compound & symmetry & case & method & remark & result & experiment \\
\hline
Al$_{2}$Zn$_{2}$Ti$_{2}$Hf & C2/m, No. 12 & +2.25% (001) biaxial strain, out-of-plane dimension fixed & r2SCAN+SOC & doubtful: the average over energy may be far from the value at the Fermi level itself, and can even change the other way & density of states within about 0.4 eV of the Fermi level 0.714 states/eV per atom & - \\
calcium orthostannate & Pbam, No. 55 & -1.5% (001) biaxial strain & rigid-ion Morse (force field) & - & energy relative to the unstrained cell 4.725 meV/atom; mean in-plane stress, positive in tension -3.885 GPa & - \\
SnPb$_{4}$Se$_{3}$Te$_{2}$ & R3m, No. 160 & -0.75% (11$\bar{2}$0) biaxial strain & GFN1-xTB (tight binding) & - & volume 26.5 Å³/atom & - \\
Cd$_{5}$Mg$_{2}$Te$_{7}$ & R3m, No. 160 & +2.25% (0001) biaxial strain & HSE06 hybrid DFT & - & lattice constant a 4.726 Å; lattice constant c 77.74 Å; density 4.981 g/cm³; mean distance to the nearest neighbour 2.834 Å; shortest distance from Cd to its first shell of neighbours 2.847 Å; longest distance from Cd to its first shell of neighbours 2.872 Å & - \\
AuCuBi2O2S2 & P-4m2 & - & HSE06+D3(BJ) & - & calculated band gap 1.15 eV & - \\
Al$_{4}$AuCuSc$_{6}$ & I4/mmm, No. 139 & - & HSEsol & - & calculated band gap 0.00 eV & - \\
GaBr2 & Cm & on the lattice of GaI2 & r2SCAN+rVV10 & doubtful: two programs disagree under rev-vdW-DF2 & hole mass (harmonic mean over directions) 1.960 m_e & - \\
Cu$_{2}$BaSe$_{2}$ & Pnma, No. 62 & +2.4% (001) biaxial strain & HSE06 hybrid DFT & - & calculated band gap 1.71 eV & unstrained Cu2BaSe2 (Pnma): band gap = 1.63 eV (diffuse reflectance) \\
C$_{8}$H$_{5}$ClN$_{4}$ & P$\bar{1}$, No. 2 & at 4.5 GPa & HSE06+D3(BJ) & doubtful: the cell isn't fully relaxed & calculated band gap 3.25 eV & - \\
CsBrF$_{2}$ & R$\bar{3}$m, No. 166 & - & vdW-DF-cx & - & formation energy -2.05 eV/atom & - \\
krypton & Fm$\bar{3}$m, No. 225 & at 2 GPa & HISS & - & electron effective mass 0.41 m_e & Kr (solid, Fm-3m) at ambient pressure: electron mass = 0.5 m_e (from Wannier series of methyl iodide impurity, impurity absorption spectra) \\
Ni$_{3}$VSe$_{4}$ & P$\bar{4}$2m, No. 111 & - & DFT (PBEsol) & without LO-TO splitting & highest zone-center phonon 337 cm-1 & - \\
Ni$_{2}$CoNb$_{3}$Si$_{3}$ & P3m1, No. 156 & +1% (0001) biaxial strain & r2SCAN meta-GGA & - & strain normal to the (0001) plane -0.922 % & - \\
Ti$_{3}$GeO & Pm$\bar{3}$m, No. 221 & - & HSE06 hybrid DFT & doubtful & bulk modulus 140 GPa & - \\
Al$_{3}$NiRu$_{2}$ & P4/mmm, No. 123 & - & DFT-LDA & - & volume 12.5 Å³/atom & - \\
beta-acetonitrile (methyl cyanide) & Cmc2$_{1}$, No. 36 & - & GW (G0W0@HSE06) & - & calculated band gap 11.20 eV & - \\
Sn$_{2}$Sc$_{6}$S & P$\bar{3}$m1, No. 164 & - & HSE06 hybrid DFT & - & calculated band gap 0.00 eV & - \\
Sn$_{2}$CuNi$_{8}$Bi & P3m1, No. 156 & - & r2SCAN meta-GGA & - & formation energy 0.06 eV/atom & - \\
orthorhombic AgCNS & Pnnm & +2% uniaxial strain along [001] & rSCAN & - & hole mass (harmonic mean over directions) 0.960 m_e & - \\
thiourea (CH4N2S) & Pnma & at 2 GPa & HSE06+D3 & - & volume 9.5 Å³/atom & CH4N2S (Pnma) at ambient pressure: volume = 11.27 Å³/atom (diffraction) \\
AgTi & Pm$\bar{3}$m, No. 221 & - & r2SCAN meta-GGA & - & formation energy 0.11 eV/atom & AgTi (P4/nmm): formation enthalpy = -3.199 kJ/mol (powder, direct synthesis calorimetry) \\
Sn$_{4}$CuAu$_{2}$ & C2/m, No. 12 & +3% (010) biaxial strain & r2SCAN meta-GGA & - & volume 23.0 Å³/atom & - \\
Sn$_{4}$CoRuCa$_{2}$ & Amm2, No. 38 & +1.5% (001) biaxial strain & MACE-MPA-0 (machine-learned potential) & - & volume 22.3 Å³/atom & - \\
SiH$_{3}$BrClF & Pnma, No. 62 & - & DD-RSH-CAM & - & calculated smallest direct gap 6.157 eV & - \\
RhZnSi$_{2}$ & P4/nmm, No. 129 & +1.5% uniaxial strain parallel to [010] & PET-OMAD-S (machine-learned potential) & - & volume 14.3 Å³/atom & - \\
NiFeSe & P$\bar{3}$m1, No. 164 & - & HSE06+D3(BJ) & - & magnetic moment 1.33 μB/atom & - \\
Cu4CdHgSn2Te8 & Amm2 & at 8 GPa & r2SCAN meta-GGA & doubtful: the gap is so narrow that the bands may be crossed or inverted & calculated band gap 0.13 eV & - \\
Ca$_{6}$SO$_{2}$Br$_{6}$ & P$\bar{3}$1m, No. 162 & - & rVV10 & - & calculated smallest direct gap 3.581 eV & - \\
Nb$_{2}$Se & P4/nmm, No. 129 & -2% (001) biaxial strain & DFT-LDA & - & density of states within about 0.2 eV of the Fermi level 0.765 states/eV per atom & - \\
BaIrPtO6 & P312 & +1% biaxial strain in the (0001) plane, other dimensions held & OFR2 & - & density of states within about 0.2 eV of the Fermi level 0.400 states/eV per atom; spin polarisation near the Fermi level -5.54 %; largest spin moment on one atom 1.137 μB; energy relative to the unstrained cell 2.428 meV/atom; mean in-plane stress, positive in tension 2.757 GPa & - \\
YSrF$_{5}$ & P4/mmm, No. 123 & - & RPA@r2SCAN & doubtful: it includes the strain energy of another functional's geometry & formation energy -4.28 eV/atom & - \\
Al$_{2}$In$_{4}$NAs$_{5}$ & P3m1, No. 156 & - & r2SCAN+D3(BJ) & - & volume 23.9 Å³/atom & - \\